Calculated properties

* MgW4AlC2 (P-6m2): SOGGA computed band gap 0.00 eV
* SnGe₃Se₃Te (#6), -0.8% biaxial strain parallel to (001): r²SCAN+rVV10 computed band gap 0.62 eV
* Mo₂GeSi₃ (#5), lattice fixed to that of Ti₂GeSi₃: LDA computed band gap 0.00 eV
* GaCuNiLa (#160), uniaxially strained by -3% along [1-100]: HSE06 computed band gap 0.00 eV
* ringwoodite (dimagnesium silicate), +2% biaxial strain parallel to (110): CAM-B3LYP computed band gap 9.94 eV; vs experiment: unstrained Mg2SiO4 (forsterite, Pnma): band gap = 8.7 eV (300 K, normal-incidence specular reflectance)
* CdAu₂SiSe₄ (#121): PBEsol computed band gap 0.00 eV
* C54 titanium disilicide (#70), -1.6% biaxial strain parallel to (100): PBEsol+DMFT computed band gap 0.00 eV; vs experiment: unstrained TiSi2 (Fddd): band gap = 0 eV (a metal, no gap)
* rock-salt CsF (Fm-3m), +1.6% uniaxial strain along [001]: GW (G₀W₀@PBE) computed band gap 8.17 eV; vs experiment: unstrained CsF (Fm-3m): band gap = 9.8 eV (single crystal, direct)